First-principles data

## U2Pt2Sn in P4/mbm, under +4.5% shear between [100] and [001]
DFT (LDA) results
density of states within about 0.2 eV of the Fermi level: 2.861 states/eV per atom
spin polarisation near the Fermi level: 74.86 %
largest spin moment on one atom: 1.541 μB

## Cd2HgSe3 in I4/mmm
DFT (r2SCAN) results
density: 7.853 g/cm³
mean distance to the nearest neighbour: 2.836 Å
lattice constant a: 4.018 Å
lattice constant c: 17.35 Å
mean distance from the Se site to its 6 nearest neighbours: 2.858 Å

## Mg3Zn4Te7 in Cm
DFT-PBEsol results
formation energy: -0.57 eV/atom

## BaSc2S4O12 in P-1
DFT (r2SCAN) results
calculated band gap: 4.05 eV

## Ir4Au5Ni in P4/mmm
BEEF-vdW results
net magnetic moment: 0.25 μB/atom

## LaMnGe in P4/nmm
PET-OMat-S (machine-learned potential) results
volume: 22.0 Å³/atom

## AlIn5As6 in P31m
DFT-PBEsol results
calculated band gap: 0.00 eV

## MgIn2ZrN4 in Pmm2
PET-OMAD-S (machine-learned potential) results
remark: without LO-TO splitting
highest zone-center phonon frequency: 639 cm-1

## C6H2Br4 in P21/c
rVV10 results
remark: doubtful
mean electron effective mass: 1.54 m_e

## C16H11BrO in P21/c, pressure: 1.5 GPa
HSE06+D3 results
volume: 9.6 Å³/atom
experiment: C16H11BrO (P21/c) at ambient pressure: volume 10.64 Å³/atom (153 K, diffraction)

## ordered ZrS0.2Se1.8 in P3m1, ε_biax = -1% in the (0001) plane
HSE06+D3 results
calculated band gap: 0.84 eV

## Sc5Zn4Al in P4/mmm
DFT (r2SCAN) results
bulk modulus: 82 GPa

## RuIr3 in Pm-3m
hybrid DFT (HSE06) results
density of states within about 0.2 eV of the Fermi level: 0.626 states/eV per atom
mean Fermi velocity: 8.987 10⁵ m/s

## In2ZrC in P63/mmc
DFT-PBEsol results
density of states within about 0.2 eV of the Fermi level: 0.820 states/eV per atom
shear modulus (Hill average): 38.54 GPa
Young's modulus (Hill average): 102.6 GPa
elastic constant C11: 154.9 GPa
elastic constant C12: 77.17 GPa
elastic constant C13: 64.87 GPa

## In3AlP2Sb2 in P3m1, +1% biaxial (10-10) strain at constant perpendicular cell length
DFT (r2SCAN) results
reflectance at 589 nm: 36.37 %
refractive index at 589 nm: 3.971
extinction coefficient at 589 nm: 0.504
refractive index at 193 nm: 1.107
extinction coefficient at 193 nm: 2.332

## LaPt4NiGa2 in R-3m
vdW-DF2 results
volume: 19.4 Å³/atom